Within DFT-PBEsol, fluorite-type PtGa2 (Fm-3m) (+2.25% shear strain between [110] and [001]) (remark: without LO-TO splitting) is found to have an ω_max(Γ) of 171 cm^-1. Lu3PbC (Pm-3m) (with the lattice vectors of Sc3PbC) was studied in DFT (LDA) (remark: without LO-TO splitting), where its ω_max(Γ) equals 572 cm^-1. Within DFT-PBEsol, IrSe2 (P42/mnm) (remark: without LO-TO splitting) is found to have an ω_max(Γ) of 285 cm^-1. NaCl-type SrS (external pressure of 8 GPa) was studied in DFT-PBEsol (remark: without LO-TO splitting), where its ω_max(Γ) equals 232 cm^-1. When SrS (Fm-3m) at ambient pressure is measured, the zone-centre TO phonon is 185 cm⁻¹. Within DFT-PBEsol, AlScIn2N4 (R3m) (remark: without LO-TO splitting) is found to have an ω_max(Γ) of 648 cm^-1. Within PBE+D3(BJ), B2 MgAg (+4.5% biaxial strain in (001), no Poisson relaxation) (remark: without LO-TO splitting) is found to have an ω_max(Γ) of 183 cm^-1. alpha-quartz SiO2 (P3121) (external pressure of 2 GPa) was studied in DFT-PBEsol (remark: without LO-TO splitting), where its ω_max(Γ) equals 1131 cm^-1. Experimentally, SiO2 (P3221) at ambient pressure has a highest zone-centre phonon of 1157 cm⁻¹ (1.5 K, infrared reflectivity fit). VTaCO (P-6m2) was studied in DFT-PBEsol (remark: without LO-TO splitting), where its ω_max(Γ) equals 692 cm^-1. hexagonal MoP (-1.5% [11-20] uniaxial strain) was studied in DFT-PBEsol (remark: without LO-TO splitting), where its ω_max(Γ) equals 416 cm^-1. In the lab, unstrained MoP (P-6m2) shows a highest zone-centre phonon of 409 cm⁻¹ (single crystal, Raman at room temperature). β1-Cu3Al (Fm-3m) (+2.4% biaxial strain in the (001) plane) was studied in DFT-PBEsol (remark: without LO-TO splitting), where its ω_max(Γ) equals 296 cm^-1. Within DFT-PBEsol, InAlO3 (R3m) (-1% biaxial strain parallel to (0001)) (remark: without LO-TO splitting) is found to have an ω_max(Γ) of 648 cm^-1. Within DFT-PBE, zinc-blende GaSb (F-43m) (+1% biaxial strain in the (001) plane) (remark: without LO-TO splitting) is found to have an ω_max(Γ) of 214 cm^-1. Experimentally, unstrained GaSb (zinc blende, F-43m) has a highest zone-centre phonon of 225.6 cm⁻¹ (Raman scattering). 2H-SiC was studied in DFT-PBE (remark: without LO-TO splitting), where its ω_max(Γ) equals 827 cm^-1. In the lab, SiC (3C (zinc blende), F-43m) shows a highest zone-centre phonon of 797.5 cm⁻¹ (292 K, FTIR reflectance). ZrO2 (P42/nmc) (+1% biaxial strain in the (001) plane) was studied in DFT-PBEsol (remark: without LO-TO splitting), where its ω_max(Γ) equals 635 cm^-1. Experimentally, unstrained ZrO2 (tetragonal, P42/nmc) has a highest zone-centre phonon of 648 cm⁻¹ (powder, Raman spectroscopy). RbLiS (P4/nmm) was studied in DFT-PBEsol (remark: without LO-TO splitting), where its ω_max(Γ) equals 392 cm^-1. nickeline (NiAs) was studied in DFT (LDA) (remark: without LO-TO splitting), where its ω_max(Γ) equals 305 cm^-1. Within DFT-PBEsol, delta-TiH2 (Fm-3m) (remark: without LO-TO splitting) is found to have an ω_max(Γ) of 1311 cm^-1. MgGeO2 (R-3m) was studied in PET-OMAD-S (machine-learned potential) (remark: without LO-TO splitting), where its ω_max(Γ) equals 507 cm^-1. Within DFT (r2SCAN), Ti2Cd (I4/mmm) (+1.6% biaxial strain parallel to (001)) (remark: without LO-TO splitting) is found to have an ω_max(Γ) of 275 cm^-1. Within DFT-PBEsol, WMo3 (P2/m) (remark: without LO-TO splitting) is found to have an ω_max(Γ) of 265 cm^-1. Within DFT-PBEsol, AgAl (P-3m1) (remark: without LO-TO splitting) is found to have an ω_max(Γ) of 318 cm^-1. 2H delafossite CuYO2 was studied in DFT-PBEsol (remark: without LO-TO splitting), where its ω_max(Γ) equals 730 cm^-1. BeWO4 (F-43m) was studied in DFT-PBEsol (remark: without LO-TO splitting), where its ω_max(Γ) equals 1084 cm^-1. Within DFT-PBEsol, matlockite-type BaFI (P4/nmm) (remark: without LO-TO splitting) is found to have an ω_max(Γ) of 245 cm^-1. SrBi2O6 (P-31m) (with the lattice vectors of SrSb2O6) was studied in DFT-PBEsol (remark: without LO-TO splitting), where its ω_max(Γ) equals 615 cm^-1. Within DFT-PBEsol, hcp Li (P63/mmc) (remark: without LO-TO splitting) is found to have an ω_max(Γ) of 308 cm^-1. Within EAM (force field), hcp Zr (remark: without LO-TO splitting) is found to have an ω_max(Γ) of 200 cm^-1. Within PET-OMat-S (machine-learned potential), PdSiGe (I-4m2) (remark: without LO-TO splitting) is found to have an ω_max(Γ) of 200 cm^-1. Within DFT-PBEsol, rock-salt HfN (Fm-3m) (remark: without LO-TO splitting) is found to have an ω_max(Γ) of 511 cm^-1. Within DFT-PBEsol, NbTaMo2 (Cmmm) (remark: without LO-TO splitting) is found to have an ω_max(Γ) of 241 cm^-1. Within DFT-PBEsol, AlBP2 (P-4m2) (remark: without LO-TO splitting) is found to have an ω_max(Γ) of 666 cm^-1. zircon-type LuPO4 (external pressure of 3 GPa) was studied in PET-OMAD-S (machine-learned potential) (remark: without LO-TO splitting), where its ω_max(Γ) equals 1041 cm^-1. As measured, LuPO4 (I41/amd) at ambient pressure has a highest zone-centre phonon of 1069 cm⁻¹ (single crystal, polarized micro-Raman at room temperature).